La2Co2Ag (space group Cmmm) / r2SCAN / bulk modulus B0: 57 GPa
MgGa2GeN4 (space group I-42m) / r2SCAN / bulk modulus B0: 181 GPa
Nb2Pd3Se8 (space group Pbam) / r2SCAN+rVV10 / bulk modulus B0: 35 GPa
La2Ni2In (space group P4/mbm) / r2SCAN / bulk modulus B0: 67 GPa
Na3Mg2In3 (space group P-62m) / r2SCAN+rVV10 / bulk modulus B0: 30 GPa
Y4ZrSi3 (space group P-31m) / r2SCAN / bulk modulus B0: 81 GPa
CaMnTeO6 (space group P312) / r2SCAN+U / bulk modulus B0: 116 GPa
rock salt ytterbium(II) oxide / r2SCAN+rVV10 / bulk modulus B0: 139 GPa; vs experimental value: bulk modulus 130 GPa (give or take 10, by x-ray diffraction under pressure)
PaFeSb2 (space group P4/nmm) / r2SCAN+rVV10 / bulk modulus B0: 94 GPa
LaGd15Bi16O48 (space group R3) / r2SCAN / bulk modulus B0: 73 GPa
Na3Mg2F7 (space group I4/mmm) / r2SCAN+rVV10 / bulk modulus B0: 70 GPa
CaIrCu (space group Imma) / r2SCAN / bulk modulus B0: 122 GPa
ZnZrB4C16N16 (space group P-3m1) / r2SCAN+rVV10 / bulk modulus B0: 19 GPa
Ta2Al3 (space group C2/m) / r2SCAN / bulk modulus B0: 151 GPa
FeCo2Sn3 (space group Pmma) / r2SCAN / bulk modulus B0: 102 GPa
Ni8AlB15O32 (space group P1) / r2SCAN+U / bulk modulus B0: 204 GPa